First-principles data

Ba2ZnS3 (barium zinc sulfide) [No. 62], (001)-plane biaxial strain: +0.8%
functional: DFT-HSE06
theoretical bandgap: 2.93 eV
measured: unstrained Ba2ZnS3 (Pnma): band gap = 3.18 eV (powder, optical absorption spectrum)

Zr-Pd-Cu-In compound ZrPdCuIn [No. 216]
functional: MS-PBEl
atomic volume: 17.1 Å^3/atom

xenon [No. 194]
functional: LAK
lowest photon energy hν with α ≥ 10 μm⁻¹: 7.156 eV
optical reflectance for 589 nm light: 4.006 %
index of refraction n for 589 nm light: 1.500
k (589 nm): 0.000
index of refraction n for 193 nm light: 1.809
k (193 nm): 0.012
measured: Xe (solid, Fm-3m): refractive index = 1.49 (40 K)

Eu-Au compound EuAu [No. 63], (001)-plane biaxial strain: +1.6%
functional: DFT-PBEsol
theoretical bandgap: 0.00 eV

Cd-Rh-Pt compound Cd6Rh2Pt [No. 164]
functional: mBEEF
atomic volume: 17.8 Å^3/atom

Ga7AlTe8 [P3m1], on the lattice of Ga7AlSe8
functional: rVV10
C33: 117.8 GPa
C44: 24.05 GPa
polycrystalline Poisson's ratio ν (Hill average): 0.319

Zr2Te (zirconium telluride) [No. 63], (010)-plane biaxial strain: +3%
functional: MACE-MPA-0 (machine-learned potential)
atomic volume: 22.7 Å^3/atom

lead telluride [No. 194], +1% [0001] uniaxial strain
functional: DFT-HSE06
theoretical bandgap: 0.52 eV
measured: unstrained PbTe (phase not stated): band gap = 0.3 eV (300 K, direct, at L point)